Simulation summary

Cr2AlB (P63/mmc), uniaxially strained by +1.6% along [11-20] by r²SCAN+rVV10 -> volume 11 Å³/atom
BaTiMnP2O (Pmmm) by DFT-HSE06 (remark: doubtful) -> volume 19 Å³/atom
Na2AlH5 (P4/mmm) by DFT (LDA) -> volume 11 Å³/atom
Cr3Si (Pm-3n) by r²SCAN+rVV10 -> volume 11 Å³/atom; vs experiment: volume 11.81 Å³/atom (diffraction)
L12 TiAl3 (Pm-3m), +1% equibiaxial strain in (001) by mBEEF -> volume 16 Å³/atom
Mg4ZnO5 (I4/m) by DFT-PBEsol -> volume 9 Å³/atom
Sc2TaNbO8 (P-1) by DFT-PBEsol -> volume 12 Å³/atom
PtTe2 (P-3m1) by HSE12+SOC -> volume 26 Å³/atom; vs experiment: volume 24.43 Å³/atom (diffraction)